Computed values

formula; symmetry; case; observed; functional; volume [Å³/atom]
monoclinic Sc₂In₃AlN₆; Cm; -; -; PBE; 11.8
MnCoNi2; Pmmm; -1% uniaxial strain along [001]; -; CHGNet 0.3.0 (machine-learned potential); 11.0
orthorhombic ordered TaAs₀.₅P₀.₅; Imm2; -1.5% biaxial strain in the (001) plane; -; PBE; 16.5
trigonal MnFeTe₂; P3̄m1; -; -; PBEsol; 18.7
ZrPtGe; F-43m; at 2 GPa; ZrPtGe (Pnma) at ambient pressure: volume = 16.91 Å³/atom (295 K, diffraction); PBE; 19.7
orthorhombic AlBN₂; Amm2; -; -; PBE+D3(BJ); 11.3
CSi5; P3m1; -; -; PBEsol; 16.6
SrTaNb2O6; Amm2; -; -; SevenNet-l3i5 (machine-learned potential); 13.2